Compound, Symmetry, System, Method, Remark, Result, expt.
O3W, Pnma, (100) surface plane, the study of adsorption in HSE06 (starting from r2SCAN's structures), -, adsorption energy E_ads of CO calculated with the HSE06 hybrid functional -0.31 eV, -
AgCaMo2O8, P2_1, -, r2SCAN+U, -, K0 67 GPa, -
AsBeIZn, Cc, "(010) surface plane, against: water", r2SCAN+rVV10, a learned potential puts a cut that couldn't be used 0.08 J/m² lower, semilocal ionization energy 5.66 eV; CBM depth below vacuum (semi-local functional) 3.30 eV, -
Hf6N2Po, C222_1, -, r²SCAN, -, shear modulus of elasticity 64 GPa; elastic modulus (E) 167 GPa, -
CuTe2O4I, Pca21, -, HSE06, -, calculated smallest direct gap 2.39 eV; calculated band gap in the presence of spin-orbit coupling 2.02 eV, -
NaO3Ta, R-3c, -, r²SCAN, -, volume 11.8 Å^3/atom, NaO3Ta (Pnma): volume = 12.54 Å³/atom (diffraction)
Cd3Hg, P6_3/mmc, -, r2SCAN+rVV10, -, volume 21.6 Å^3/atom, -
BiInO4, P2/c, "element: O, face: (0 1 0)", r²SCAN, -, surface oxygen vacancy formation energy -0.32 eV, -
Cu24Al7Sn, Imm2, -, r²SCAN, -, theoretical density 7.73 g/cm3; energy relative to competing phases 13 meV per atom; cohesive energy 3.97 eV atom⁻¹; density of states at the Fermi level 0.30 per eV per atom, -
La3S6Sb, P6_3, -, r²SCAN, -, E_form -1.94 eV atom⁻¹, -
CuPd2Ta, P4/mmm, -, r²SCAN, -, K0 192 GPa, -
LiS2Sb, Pnma, (001) surface plane, r2SCAN+D4, -, surface energy σ 0.31 J m-2, -